{"formula": "anatase HfO₂", "xc": "DFT-r2SCAN", "magnetization M [μB per atom]": 0.0}
{"formula": "FeTe", "sg": "No. 38", "experimental value": "FeTe (P4/nmm): cohesive energy 650 kJ/mol (heats of formation); FeTe (tetragonal, P4/nmm): density 6.8 g/cm³ (298 K)", "xc": "r2SCAN+rVV10", "D_calc [g/cm^3]": 7.38, "energy relative to the most stable decomposition products [meV/atom]": 154, "atomization energy per atom [eV atom⁻¹]": 3.66}
{"formula": "FeGaSb₂", "sg": "No. 122", "xc": "DFT-r2SCAN", "calculated Eg (direct) [eV]": 0.60}
{"formula": "LiSi", "sg": "No. 215", "experimental value": "LiSi (I41/a): density 1.852 g/cm³", "xc": "r2SCAN+rVV10", "D_calc [g/cm^3]": 1.57, "energy relative to the most stable decomposition products [meV/atom]": 456, "atomization energy per atom [eV atom⁻¹]": 2.97, "DOS at EF [per eV per atom]": 0.27}
{"formula": "EuAg₅", "sg": "No. 191", "xc": "DFT-PBE", "E_form [eV atom⁻¹]": -0.2}
{"formula": "ZrTi₂", "sg": "No. 191", "xc": "DFT-r2SCAN", "rigidity modulus [GPa]": 58, "E [GPa]": 145}
{"formula": "TiNbVMoC₄", "sg": "No. 156", "xc": "DFT-r2SCAN", "magnetization M [μB per atom]": 0.0}
{"formula": "SrLa₂Hg₆", "sg": "No. 191", "xc": "DFT-r2SCAN", "magnetization M [μB per atom]": 0.0}
{"formula": "Li4SnO4", "sg": "C2/m", "xc": "DFT-r2SCAN", "D_calc [g/cm^3]": 3.59, "energy relative to the most stable decomposition products [meV/atom]": -3, "atomization energy per atom [eV atom⁻¹]": 4.37}
{"formula": "Li₂MoO₄", "sg": "No. 70", "case": "nonmagnetic calculation", "experimental value": "Li2MoO4 (R-3): volume 13.49 Å³/atom (150 K, diffraction)", "xc": "DFT-r2SCAN", "volume per atom [Å³ per atom]": 15}
{"formula": "AlCrVTe4", "sg": "Pmc21", "xc": "DFT-r2SCAN", "remark": "the magnetic order is undecided", "magnetization M [μB per atom]": 0.4}
{"formula": "Ta₄V₂N₃", "sg": "No. 12", "xc": "DFT-r2SCAN", "D_calc [g/cm^3]": 12.89, "energy relative to the most stable decomposition products [meV/atom]": 30, "atomization energy per atom [eV atom⁻¹]": 7.19, "DOS at EF [per eV per atom]": 0.32}
{"formula": "CsAgCl₄", "sg": "No. 15", "xc": "DFT-PBE", "magnetization M [μB per atom]": 0.0}
{"formula": "BaPd5As3", "sg": "Cmcm", "xc": "DFT-r2SCAN", "E_form [eV atom⁻¹]": -0.7}
{"formula": "Li2PdCl4", "sg": "Cmce", "xc": "DFT-HSE06", "calculated Eg (direct) [eV]": 3.16, "D_calc [g/cm^3]": 3.01, "energy relative to the most stable decomposition products [meV/atom]": 29}
{"formula": "Na₅CoO₂(CO₃)", "sg": "No. 25", "xc": "DFT-r2SCAN", "E_form [eV atom⁻¹]": -1.5}